DFT results

According to DFT (r2SCAN), Nb₂NiPt (space group P2/m) has a mean density of states in a window of roughly ±0.2 eV centred on E_F of 0.942 states/eV per atom. At the rev-vdW-DF2 level, Mg₃Bi₂S₂Cl₈ (space group C2/m) shows a conduction-band effective mass of 0.93 mₑ. At the DFT (r2SCAN) level, Li₂Ni₃As (space group R3̄m) shows an E_f of -0.32 eV atom⁻¹. At the PET-OMat-S (machine-learned potential) level, Pd₇Pb (space group Fm3̄m) (remark: without LO-TO splitting) shows a highest Γ-point phonon frequency of 193 cm⁻¹. At the rVV10 level, Fe₆CdSi (space group R3̄m) (ferromagnetic order) shows a mean density of states in a window of roughly ±0.2 eV centred on E_F of 0.914 states/eV per atom, a spin polarization near the Fermi level of -36.19 % and a highest spin magnetic moment among all atomic sites of 2.334 Bohr magnetons. According to DFT (LDA), AlZrSc₅Sn (space group Amm2) (fixed MgZrSc₅Sn cell) has a mean density of states in a window of roughly ±0.2 eV centred on E_F of 1.699 states/eV per atom. According to PBEsol+SOC, BaFeCoO₆ (space group P312) (at a pressure of 1.5 GPa) has a magnetization M of 0.54 Bohr magnetons per atom. According to DD-RSH-CAM+SOC, SnPt₂S₃Se₃ (space group P3m1) (-2.4% biaxial strain parallel to (0001)) has a calculated direct band gap of 1.500 eV. At the DFT (r2SCAN) level, LiLuPdGe (space group F4̄3m) shows a V/N of 16.4 A^3/atom. At the Stillinger-Weber (force field) level, wurtzite zinc sulfide (space group P6₃mc) ((112̄0) in-plane biaxial strain of +3%, no out-of-plane cell relaxation) shows a minimum optical phonon frequency ω_min at the Γ point (imaginary modes negative) of 94.82 cm⁻¹. At the DFT (r2SCAN) level, Cs₂TaBr₆ (space group Fm3̄m) shows a V/N of 35.4 A^3/atom. Experiment gives As2Se3 (amorphous) at ambient pressure an optical gap of 1.76 eV (Tauc plot). According to MS-B86bl, arsenic triselenide (space group C2/m) (at a pressure of 1.5 GPa) has a calculated band gap of 0.66 eV. According to WC, PbCd3SeTe3 (space group Pmm2) has a calculated band gap of 0.98 eV. At the DFT-PBEsol level, Pt3TeSe3S2 (space group Cm) shows a V/N of 20.4 A^3/atom. At the hybrid DFT (HSE06) level, SrCa₄Ag₅ (space group P4/mmm) shows a V/N of 27.3 A^3/atom. At the DFT (LDA) level, FeAgCu₂ (space group I4̄m2) shows a C12 of 156.0 GPa, a C13 of 157.7 GPa, a C33 of 206.5 GPa, a C44 of 87.25 GPa, a highest spin magnetic moment among all atomic sites of 2.691 Bohr magnetons and a magnetocrystalline anisotropy energy (positive for an easy axis) of 0.156 meV/atom. At the PET-OMAD-S (machine-learned potential) level, Mg6SSe2Te3 (space group Pm) shows a Hill-averaged shear modulus G_H of 13.14 GPa, a Hill Young's modulus E_H of 35.58 GPa, a Hill-averaged Poisson ratio of 0.354, a longitudinal sound velocity v_l (polycrystalline) of 4.101 km/s, a polycrystalline transverse sound velocity of 1.949 km/s and a Debye temperature from elastic constants of 213.1 K. According to hybrid DFT (HSE06), CaCoGe (space group Pnma) (at a pressure of 6 GPa) has a calculated band gap of 0.00 eV. At the DFT-PBEsol level, Pt₆Cu₃AlIn₂ (space group C2/m) shows a V/N of 14.7 A^3/atom. At the DFT-PBEsol level, TlAuCdS₂ (space group P2/c) (fixed TlAgCdS₂ cell) shows a conduction-band effective mass of 0.34 mₑ. According to DFT-PBEsol, BaSeF₆ (space group C2) has a hole effective mass (harmonic mean over directions) of 2.176 mₑ and an optical transition energy (median) of 8.664 eV. At the PBEsol+D3 level, Cd7S3Te4 (space group R3m) shows a V/N of 28.6 A^3/atom. At the BLYP level, V6TeSe (space group P3) shows a mean density of states in a window of roughly ±0.4 eV centred on E_F of 0.664 states/eV per atom. At the DFT (LDA) level, NbCdI₄ (space group C2/m) (under +0.75% shear between [001] and [010]) shows a mean density of states in a window of roughly ±0.2 eV centred on E_F of 0.671 states/eV per atom, a ΔE vs. the undeformed cell of 0.114 meV/atom and a shear component of the stress tensor of 0.160 GPa. At the DFT (r2SCAN) level, YRu₂Cu₃ (space group P6/mmm) shows a mass density of 8.757 g/cc, a mean NN distance of 2.576 Å, a cell length a of 4.958 Å, a unit-cell edge length c of 4.290 Å and a mean Cu-site bond distance (CN = 8) of 2.529 Å. According to hybrid DFT (HSE06), Ag₄SnSiS₆ (space group Cm) (remark: doubtful: it includes the strain energy of another functional's geometry) has an E_f of -0.38 eV atom⁻¹. At the DFT (r2SCAN) level, Cr₂MoMnO₈ (space group Cm) shows a magnetization M of 0.75 Bohr magnetons per atom. At the r2SCAN+rVV10 level, ZrTaMo2S8 (space group Pmm2) shows a V/N of 19.5 A^3/atom. As measured, unstrained CdO (Fm-3m) has a volume of 12.94 Å³/atom (diffraction). According to vdW-DF3-opt2, CdO (space group Fm-3m) (-1.5% uniaxial strain along [001]) has a V/N of 13.2 A^3/atom. According to DFT-PBEsol, Ru2CoAl3 (space group P4/mmm) has a C33 of 340.9 GPa, a C44 of 131.7 GPa, a Hill-averaged Poisson ratio of 0.269, a longitudinal sound velocity v_l (polycrystalline) of 6.930 km/s, a polycrystalline transverse sound velocity of 3.895 km/s and a Debye temperature from elastic constants of 554.4 K. According to hybrid DFT (HSE06), Ti₂V₄Pd₃ (space group Fmm2) has a calculated band gap of 0.00 eV. At the DFT-PBEsol level, CsHfCl₃ (space group P6₃/mmc) shows an E_f of -1.64 eV atom⁻¹.